Al6AuHf4Mg (space group C2/m, no. 12) | MACE-MPA-0 (machine-learned potential) | bulk elastic modulus: 134 GPa
zinc-blende CdSe | SevenNet-l3i5 (machine-learned potential) | bulk elastic modulus: 45 GPa [experiment: CdSe (P63mc): bulk modulus = 55 GPa]
Hg4SeTe3 (space group P-43m) | Stillinger-Weber (force field) | bulk elastic modulus: 44 GPa
Nb3W (space group Pmma, no. 51) | PBEsol | bulk elastic modulus: 212 GPa
ScN (space group P63/mmc) | r2SCAN+rVV10 | bulk elastic modulus: 202 GPa [experiment: ScN (Fm-3m): bulk modulus = 221 GPa (powder, synchrotron XRD in a diamond anvil cell to 53.9 GPa)]
L12 Fe3Ge | CHGNet 0.3.0 (machine-learned potential) | bulk elastic modulus: 105 GPa
ordered Sn0.25Ge0.75 (space group P-4m2, no. 115) | LDA | bulk elastic modulus: 63 GPa
Al3LaPd2 (space group P6/mmm, no. 191) | MACE-MPA-0 (machine-learned potential) | bulk elastic modulus: 92 GPa
TaNb3P4 (space group Cc), Cc order with 50% unlike pairs | PET-OMAD-S+D3(BJ) (machine-learned potential) | bulk elastic modulus: 199 GPa
ClNPt2 (space group P-4m2, no. 115) | MACE-MPA-0 (machine-learned potential) | bulk elastic modulus: 97 GPa
SrSnO3 (space group Pm-3m), on the lattice of SrRuO3 | MACE-MPA-0 (machine-learned potential) | bulk elastic modulus: 227 GPa
Al4PAs2Sb (space group I-42m) | PBE | bulk elastic modulus: 65 GPa
Al2Ba (space group P4/nmm, no. 129) | PBE | bulk elastic modulus: 25 GPa
Fe3AsO7 (space group R3m) | CHGNet 0.3.0 (machine-learned potential) | bulk elastic modulus: 90 GPa
MoN4W2Zr (space group P2/m, no. 10) | SevenNet-0 (machine-learned potential) | bulk elastic modulus: 355 GPa
B2 AlRu (space group Pm-3m, no. 221), at the lattice parameters of RuGa | PBE | bulk elastic modulus: 183 GPa [experiment: unstrained AlRu (Pm-3m): bulk modulus = 208 GPa]